DFT results

crystal	space group	experimental value	theory	V/N [A^3/atom]
tetragonal Ti5Zn4Ga	P4/mmm, no. 123	-	DFT-PBEsol	14.9
NaCl-type zirconium monoarsenide	-	ZrAs (P63/mmc): volume = 20.16 Å³/atom (diffraction)	PET-OMAD-S (machine-learned potential)	19.7